Nowotny–Juza ZnLiN
functional: r2SCANh
formation energy from the elements: -0.40 eV per atom
measured: formation enthalpy = -137 kJ/mol (powder, high-temperature oxide melt drop solution calorimetry)

calomel (HgCl)
functional: PBE0
remark: the highest of several in any direction
long-wavelength LO phonon frequency ω_LO: 301 cm^-1

tetragonal GaAgS2
functional: optB86b-vdW
longitudinal velocity of sound: 4.37 km s⁻¹
transverse sound velocity: 1.93 km s⁻¹
θ_Debye: 230 K
measured: Debye temperature = 255 K

pyrite-type MnSe2, on the r2SCAN structure
functional: G0W0@r2SCAN
calculated direct gap E_g^dir: 1.59 eV

Sn3MgCs2Se8 (No. 19), on the r2SCAN+rVV10 structure
functional: r2SCANh
calculated energy band gap: 2.21 eV
measured: band gap = 1.92 eV (orthorhombic)

SnCdTl2Se4 (No. 121)
functional: GGA-PBEsol
formation energy from the elements: -0.42 eV per atom

trirutile Ta2CoO6
functional: DFT-LDA
spin magnetic moment μ_S on the cobalt atom: 2.40 μB

orthorhombic FeYO3 (No. 62)
functional: r2SCAN+D4
a: 5.591 Å
lattice constant b: 7.583 Å
lattice parameter c: 5.258 Å
measured: a = 5.603, b = 7.641, c = 5.296 Å (powder XRD, on the paper's own axes)

chalcopyrite ZnSiP2 (I-42d)
functional: vdW-DF3-opt2
shear modulus (isotropic average): 54.4 GPa
Young's modulus of a randomly oriented polycrystal: 135 GPa
Poisson coefficient ν in the isotropic approximation: 0.244
c11: 139 GPa
c12: 60.5 GPa
c13: 64.9 GPa

Cr2MgO4 (No. 63)
functional: MS2
remark: in its own antiferromagnetic order
magnetic moment: 0.00 μB per atom

B4C (No. 8)
functional: BEEF-vdW
remark: in the model cell's axes, which needn't be the real crystal's
c11: 501 GPa
c12: 94.9 GPa
c13: 90.2 GPa
c33: 550 GPa
c44: 206 GPa
c66: 187 GPa

hexagonal MgB2
functional: SCAN
a: 3.062 Å
lattice parameter c: 3.491 Å
measured: a = 3.082, c = 3.524 Å (polycrystal, from 99% crystalline boron)